First-principles data

compound  symmetry  system  functional  remark  result  measured
low clinoenstatite magnesium metasilicate  -  -  rigid-ion Morse (force field)  -  mean atomic volume 11 Å³/atom  volume = 10.45 Å³/atom (diffraction)
Co₃PdB₂  Fmm2  opposite spins on successive (100) layers  DFT (PBE)  doubtful: it includes the strain energy of another functional's geometry  energy difference ΔE relative to the calculation started from ferromagnetic (FM) order 60.44 meV per Co atom  -
Nb₂CSi  Pmmn  with the lattice vectors of Hf₂CSi  r2SCAN meta-GGA  -  average nearest-neighbor distance 2.300 angstrom; average Nb-site bond length (2 nearest neighbors) 2.178 angstrom  -
ordered HgS₀.₅Se₀.₅  P3m1  -  revPBE  -  calculated E_gap 0.0 eV  -
Sc₂InN₃  I4/mmm  +1.5% strain applied along the [110] axis  MACE-MPA-0+D3(BJ) (machine-learned potential)  -  mean atomic volume 12 Å³/atom  -
Al₂B₂N₃P  Pmm2  at 0.5 gigapascals  SCAN  -  calculated E_gap 1.9 eV  -
Ba2SrV2O6  I4/mmm  -  r2SCAN meta-GGA  -  largest on-site spin moment 1.830 μB  -
La₃Si₂N₃O₄  Immm  +2.25% equibiaxial strain in (001), other strain components zero  MACE-MPA-0 (machine-learned potential)  -  strain-induced change in total energy 15.11 meV per atom; mean biaxial stress (tension positive) 8.477 GPa  -
ordered Ge₀.₅Si₀.₅S₂  I4̄  -  DFT (PBE)  -  hole effective mass mh* harmonically averaged over directions 1.320 mₑ  -
stannite copper cadmium tin sulfide  I4̄2m  with the lattice vectors of Cu₂ZnSnS₄  HSE06 hybrid DFT  -  calculated lowest direct bandgap 1.137 eV  unstrained Cu2CdSnS4 (stannite, I-42m): band gap = 1.29 eV (direct)
orthorhombic tridymite (SiO2)  C2221  +1.12% shear strain between [001] and [010]  DFT (PBE)  -  calculated lowest direct bandgap 5.495 eV  unstrained SiO2 (P42/mnm): optical gap = 8.75 eV (single crystal, 290 K, optical absorption threshold)
antifluorite potassium telluride  -  at 4 gigapascals  r2SCAN meta-GGA  -  cell parameter a 7.696 angstrom; calculated density 2.999 g/cm3; average nearest-neighbor distance 3.332 angstrom; smallest first-neighbour distance of tellurium 3.332 angstrom; distance from tellurium to the furthest atom in its first coordination sphere 3.332 angstrom; (V − V0)/V0 -16.91 %  K2Te (antifluorite, Fm-3m) at ambient pressure: a = 8.152 Å; K2Te (fluorite, Fm-3m) at ambient pressure: density = 2.51 g/cm³ (X-ray)
Sr₂PdO₃  Immm  +2% strain applied along the [001] axis  WC  doubtful: the gap is so narrow that the bands may be crossed or inverted  calculated lowest direct bandgap 0.522 eV  -
ordered InSb₀.₅As₀.₅  P4̄m2  -  DFT (PBE)  -  mean atomic volume 33 Å³/atom  -
Ba2Zn3As2O2  I4/mmm  -  SevenNet-0 (machine-learned potential)  without LO-TO splitting  maximum zone-center phonon frequency (no LO-TO splitting) 353 cm⁻¹  -
rutile (titanium dioxide)  -  (001) biaxial strain, ε = +0.5%  DFT-LDA  -  strain-induced change in total energy 0.628 meV per atom; mean biaxial stress (tension positive) 1.986 GPa  -
ordered W₀.₅Mo₀.₅Se₂  -  two-dimensional crystal  DFT (PBE)  -  CBM effective mass 0.45 mₑ  -
ordered Si₀.₅Ge₀.₅  P6̄m2  uniaxially strained by +1.6% along [112̄0], zero transverse strain  Tersoff (force field)  -  strain-induced change in total energy 2.767 meV per atom; uniaxial stress (tension positive) 2.580 GPa  -
Ti3Mo3C4Si2  P3m1  +1.6% biaxial strain in the (0001) plane  DFT (PBEsol)  -  lattice strain Δd/d0 of the (0001) planes -1.575 %  -
ordered In₀.₅Ga₀.₅Se  R3m  -  PET-OMat-S+D3(BJ) (machine-learned potential)  -  stiffness matrix element C44 9.69 GPa; νH 0.269  -
Hf₂ZrCr₂N₅  R3m  +1.5% equibiaxial strain in (0001), other strain components zero  MACE-MPA-0 (machine-learned potential)  -  strain-induced change in total energy 7.827 meV per atom; mean biaxial stress (tension positive) 7.605 GPa  -
Ge₂Sc₂Te₅  P3̄m1  -  GW (G₀W₀@PBE)  -  calculated lowest direct bandgap 1.027 eV  -
CaCr2PAs  I4mm  -  DFT (PBEsol)  -  calculated density 5.188 g/cm3; average nearest-neighbor distance 2.455 angstrom; cell parameter a 3.871 angstrom; lattice constant c 10.68 angstrom; average Cr-site bond length (4 nearest neighbors) 2.338 angstrom  -
CaFeCO₄  Cccm  -  r2SCAN meta-GGA  -  largest on-site spin moment 3.550 μB  -